DFT results

Compound	Symmetry	Case	Functional	Remark	Result	measured
trigonal CsCdCoH<sub>6</sub>	P312	at 3 GPa	AM05	-	mean electron effective mass 0.87 m_e	-
rhombohedral SiGe<sub>4</sub>	R-3m	+2% biaxial strain parallel to (11-20)	r2SCAN	-	energy relative to the unstrained cell 8.902 meV/atom; mean in-plane stress, positive in tension 3.361 GPa	-
monoclinic TiZr<sub>2</sub>S<sub>5</sub>Se	Cm	-2.25% biaxial strain parallel to (001)	vdW-DF-C09	-	computed band gap 0.21 eV	-
HfZn3Ga3	R-3m	-1% biaxial strain in the (0001) plane	r2SCAN	-	lattice constant a 5.448 Å; lattice constant c 14.24 Å; density 7.943 g/cm³; mean distance to the nearest neighbour 2.724 Å; shortest distance from Hf to its first shell of neighbours 2.724 Å; longest distance from Hf to its first shell of neighbours 2.848 Å	-
Pt2Mo-type VNi2	Immm	-	LDA	-	density of states within about 0.2 eV of the Fermi level 0.812 states/eV per atom; mean Fermi velocity 3.681 10⁵ m/s	-
hexagonal BaAl<sub>2</sub>Ga<sub>2</sub>O<sub>7</sub>	P6<sub>3</sub>/m	-	HSE06	-	computed smallest direct gap 5.811 eV; hole mass (harmonic mean over directions) 2.186 m_e	-
tetragonal Ge<sub>2</sub>ZrSnO<sub>6</sub>	P4/mmm	-	HSE06	-	formation energy -1.53 eV/atom	-
monoclinic NaSr<sub>2</sub>Fe<sub>2</sub>N<sub>3</sub>	C2/c	uniaxial ε_[100] = -4.5%, ε<sub>⊥</sub> = 0	r2SCAN	-	mean electron effective mass 1.52 m_e	-
tetragonal WCrSe<sub>6</sub>	P4/nmm	-	LAK	-	density of states within about 0.4 eV of the Fermi level 0.685 states/eV per atom; spin polarisation near the Fermi level 59.77 %; largest spin moment on one atom 2.352 μB	-
monoclinic C<sub>8</sub>H<sub>2</sub>Cl<sub>4</sub>O<sub>4</sub>	C2/m	-	SevenNet-0+D3(BJ) (machine-learned potential)	-	lowest optical phonon at the zone centre (negative if imaginary) 29.18 cm⁻¹	-
orthorhombic Co<sub>4</sub>VGe	Pmc2<sub>1</sub>	-	PET-OMat-S (machine-learned potential)	-	lowest optical phonon at the zone centre (negative if imaginary) 70.93 cm⁻¹	-
orthorhombic Ta<sub>2</sub>NbIr<sub>3</sub>Ga<sub>3</sub>	Amm2	Amm2 ordered phase, 0% dissimilar pairs	PBEsol	-	computed band gap 0.00 eV	-
orthorhombic Ba<sub>3</sub>Pd<sub>2</sub>Zn<sub>2</sub>	Immm	-	PET-OMat-S (machine-learned potential)	-	bulk modulus 26 GPa	-
tetragonal GaBN<sub>2</sub>	P-4m2	-	optB88-vdW	without LO-TO splitting	highest zone-center phonon frequency 925 cm-1	-
rhombohedral Hf<sub>2</sub>BiAs	R-3m	-	PET-MAD-S 1.6 (machine-learned potential)	-	elastic constant C44 57.21 GPa; Poisson's ratio (Hill average) 0.313; longitudinal speed of sound in a polycrystal 3.623 km/s; transverse speed of sound in a polycrystal 1.891 km/s; elastic Debye temperature 223.1 K	-
orthorhombic Cs<sub>2</sub>MgSi	Cmcm	-	r2SCAN	-	hole mass (harmonic mean over directions) 0.904 m_e; shear modulus (Hill average) 5.50 GPa; Young's modulus (Hill average) 14.49 GPa; Poisson's ratio (Hill average) 0.317; longitudinal speed of sound in a polycrystal 2.569 km/s	-
orthorhombic ReMo<sub>3</sub>S<sub>8</sub>	Imm2	-	rVV10	-	density of states within about 0.4 eV of the Fermi level 0.285 states/eV per atom	-
monoclinic C<sub>8</sub>H<sub>18</sub>N<sub>2</sub>O<sub>4</sub>	C2/m	-	MACE-MPA-0+D3(BJ) (machine-learned potential)	-	formation energy -0.59 eV/atom	-
orthorhombic Pd<sub>2</sub>FeCo	Imm2	fixed Mn<sub>2</sub>FeCo cell	SOGGA	-	density of states within about 0.2 eV of the Fermi level 1.045 states/eV per atom; mean Fermi velocity 2.334 10⁵ m/s; spin polarisation near the Fermi level -37.57 %; largest spin moment on one atom 2.641 μB	-
orthorhombic Ge<sub>7</sub>C	Pmm2	+1% biaxial strain parallel to (010)	OFR2	-	density of states within about 0.2 eV of the Fermi level 0.062 states/eV per atom	-
orthorhombic perovskite CaZrO<sub>3</sub>	-	-	GW (G0W0 from HSE06)	-	computed band gap 6.35 eV	-
rhombohedral NaBrF<sub>2</sub>	R-3m	-3.6% biaxial strain parallel to (0001)	rSCAN	-	volume 17.1 Å³/atom	-
trigonal WV<sub>2</sub>S<sub>2</sub>Se<sub>4</sub>	P3m1	collinear AFM, moments changing sign from one (11-20) plane to the next	rev-vdW-DF2	-	volume 19.7 Å³/atom	-
orthorhombic In<sub>2</sub>Al<sub>2</sub>PAs<sub>3</sub>	Cmmm	-	rMS-RPBEl	doubtful	extinction coefficient at 589 nm 2.015	-
3R-CuInO<sub>2</sub>	-	shear strain of +1.5% between the [1-100] and [11-20] directions	HISS	-	computed band gap 2.67 eV	-
tetragonal SrNiPb<sub>3</sub>	I4mm	-	r²SCAN+rVV10	-	density of states within about 0.2 eV of the Fermi level 0.384 states/eV per atom	-
orthorhombic C<sub>8</sub>O<sub>4</sub>Se<sub>2</sub>	Pca2<sub>1</sub>	-	r²SCAN+D3(BJ)	-	volume 15.0 Å³/atom	C8O4Se2 (Pnnm): volume = 15.39 Å³/atom (diffraction)
monoclinic TiMn<sub>2</sub>S<sub>6</sub>	C2/m	-	rev-vdW-DF2	-	formation energy -0.94 eV/atom	-
Sn3GeSi10	R3m	-	PET-MAD-S 1.6 (machine-learned potential)	without LO-TO splitting	highest zone-center phonon frequency 493 cm-1	-
hexagonal Hf<sub>2</sub>MnCo<sub>3</sub>	P6<sub>3</sub>/mmc	-	r2SCAN	not the ground state	lattice constant a 4.985 Å; lattice constant c 7.831 Å; density 11.60 g/cm³; mean distance to the nearest neighbour 2.557 Å	-
orthorhombic Ga<sub>5</sub>Al<sub>3</sub>N<sub>8</sub>	Amm2	-	PBEsol	-	hole mass (harmonic mean over directions) 0.536 m_e	-
hexagonal BaCuBi	P6<sub>3</sub>/mmc	-	TASK	-	computed smallest direct gap 0.490 eV	-